Simulation summary

When Al$_5$P$_3$As$_2$ (Imm2) is calculated with GGA-PBEsol, the polycrystalline longitudinal elastic wave velocity v$_l$ is 6.876 km/s, the isotropic aggregate V$_S$ is 3.842 km/s and the Debye temperature from elastic constants is 458.6 K.
We ran DFT-LDA on Ac2NOBr (I-4m2) and found that its V/N is 23.2 Å³ per atom.
We ran r²SCAN on L12 VPt$_3$ and found that its unit-cell parameter a is 3.899 Å, its ρ$_{calc}$ is 17.83 g/cm³ and its average nearest-neighbor distance is 2.757 Å. As measured, VPt3 (Pm-3m) has a = 3.879 Å (diffraction).
We ran GGA-PBEsol on BaSr$_2$WO$_6$ (C2/m) (remark: doubtful: the cell and its end members may not have kept one structure) and found that its excess enthalpy over a mechanical mixture of C2/m Ba$_3$WO$_6$ and C2/m Sr$_3$WO$_6$ is 55.40 meV atom⁻¹.